{"formula": "potassium tetrabromopalladate(II) (K₂PdBr₄)", "sg": "P4/mmm", "case": "under uniaxial strain of +2% in the [001] direction", "xc": "PBEsol0", "calculated minimum direct energy gap [eV]": 3.223, "lab value": "unstrained K2PdBr4 (P4/mmm): optical gap = 1.82 eV (single crystal, 8 K, optical absorption)"}
{"formula": "LaPb3", "sg": "Pm-3m", "case": "at 2 GPa", "xc": "DFT (PBE)", "remark": "doubtful", "⟨vF⟩ [10⁵ m/s]": 5.147}